Simulation summary

At the PBE+D3(BJ) level, MgIn2Se4 in R-3m, #166 shows a volume per atom of 27.0 Å³ per atom.

According to rev-vdW-DF2, In2PCl in P-6m2, #187 has a volume per atom of 34.5 Å³ per atom.

According to PBE, Co2ZrSi2 in I4/mmm, #139 ((001) biaxial strain, ε = -2%) has a volume per atom of 13.2 Å³ per atom.

According to SevenNet-0 (machine-learned potential), Sb2Si2O7 in Fd-3m, #227 has a volume per atom of 10.8 Å³ per atom.

According to AM05, HfZrN2 in P4/mmm, #123 has a volume per atom of 11.5 Å³ per atom.

According to PBEsol, BaSrHfTiO6 in P4/mmm, #123 has a volume per atom of 13.1 Å³ per atom.

At the r²SCAN level, KFeCl4 in P21/c, #14 (ferromagnetic (010) sheets with alternating magnetization) shows a volume per atom of 29.1 Å³ per atom. Experiment gives KFeCl4 (P21) a volume of 29.37 Å³/atom (293 K, diffraction).

According to PBE, PbGe3Si2N8 in Pm, #6 has a volume per atom of 12.8 Å³ per atom.

At the PBEsol level, MnFeCo in I4mm shows a volume per atom of 11.1 Å³ per atom.

According to PBE, MgSnN2 in P3m1 (at 16 GPa) has a volume per atom of 12.9 Å³ per atom.

According to PBE+D3(BJ), As2Se3 in R-3m has a volume per atom of 22.4 Å³ per atom. Measurements on As2Se3 (P21/c) find a volume of 25.93 Å³/atom (diffraction).

At the MACE-MPA-0 (machine-learned potential) level, MgSc2GeO6 in P4/mmm, #123 shows a volume per atom of 10.5 Å³ per atom.

At the SevenNet-0 (machine-learned potential) level, RbNi2As2 in I4/mmm, #139 (remark: doubtful: it relaxed to a cell whose proportions differ from the given one's by over 8%) shows a volume per atom of 20.9 Å³ per atom.

According to LDA, HfZr3Si4 in Pm, #6 has a volume per atom of 16.8 Å³ per atom.

According to LDA, Ga3Al3N2P4 in Cm, #8 ((010) biaxial strain, ε = -1.6%) has a volume per atom of 16.2 Å³ per atom.

According to PBE, Cs2Pb2Cl3I3 in P-4m2, #115 (at a pressure of 3 GPa) has a volume per atom of 39.9 Å³ per atom.